LaIn3 in Pm-3m, no. 221, in the LuIn3 lattice / PBEsol (remark: without LO-TO splitting) / ω_max(Γ) 179 cm^-1
HfNbC2 in P4/mmm, no. 123, biaxial ε_∥ = -1.6%, (100) plane / PET-MAD-S 1.6 (machine-learned potential) (remark: without LO-TO splitting) / ω_max(Γ) 657 cm^-1
tetragonal rutile SnO2, +2% equibiaxial strain in (001), other strain components zero / rigid-ion Morse (force field) (remark: without LO-TO splitting) / ω_max(Γ) 801 cm^-1 [experimental value: unstrained SnO2 (rutile, P42/mnm): highest zone-centre phonon = 779.2 cm⁻¹ (powder, Raman)]
Heusler MnRu2Ge / PET-OMat-S (machine-learned potential) (remark: not the ground state; without LO-TO splitting) / ω_max(Γ) 235 cm^-1
alpha-Hf / PBEsol (remark: without LO-TO splitting) / ω_max(Γ) 105 cm^-1
MnFe3 in Pm-3m, +1.5% biaxial strain in the (001) plane, other dimensions held / MEAM (force field) (remark: without LO-TO splitting) / ω_max(Γ) 202 cm^-1
MnFeCo2Ni4 in P-4m2 / PET-OMat-S (machine-learned potential) (remark: without LO-TO splitting) / ω_max(Γ) 280 cm^-1
Pb2ZrTiO6 in Pmm2 / MACE-MPA-0 (machine-learned potential) (remark: doubtful: it relaxed to a cell whose proportions differ from the given one's by over 8%; without LO-TO splitting) / ω_max(Γ) 739 cm^-1
FeCoNi6 in P4/mmm, no. 123 / MACE-MPA-0 (machine-learned potential) (remark: without LO-TO splitting) / ω_max(Γ) 264 cm^-1
ThDy in Pm-3m / r2SCAN (remark: not the ground state; without LO-TO splitting) / ω_max(Γ) 105 cm^-1
TaCo2 in Fd-3m, no. 227 / SevenNet-0 (machine-learned potential) (remark: without LO-TO splitting) / ω_max(Γ) 311 cm^-1
In3GaSbAs3 in Pmm2 / r2SCAN (remark: without LO-TO splitting) / ω_max(Γ) 235 cm^-1